Calculated properties

Crystal & Symmetry & System & Method & Remark & Volume per atom [Å³ per atom] & measured \\
\hline
In5Sb4Bi & R3m & - & PET-OMat-S+D3(BJ) (machine-learned potential) & - & 35.8 & - \\
GeHfO₈Si₂ & P3m1 & - & PBE & - & 21.2 & - \\
AgCsP₂S₆ & Imm2 & - & PET-OMat-S+D3(BJ) (machine-learned potential) & doubtful: it relaxed to a cell whose proportions differ from the given one's by over 8% & 26.4 & - \\
CMo₂NTi₂ & I4̄m2 & - & PET-OMAD-S (machine-learned potential) & - & 12.3 & - \\
BaAu2PbO4 & C2/m & -0.75% biaxial strain in the (001) plane & PBE & - & 20.1 & - \\
simple cubic Ge & - & - & PBEsol & - & 19.0 & Ge (Fd-3m): volume = 22.64 Å³/atom (298 K, diffraction) \\
O₆PbRu₂Sr & Imm2 & - & PBE & - & 12.5 & - \\
BiKO₂ & R3̄m & - & BLYP & - & 18.7 & BiKO2 (C2/c): volume = 18.92 Å³/atom (diffraction) \\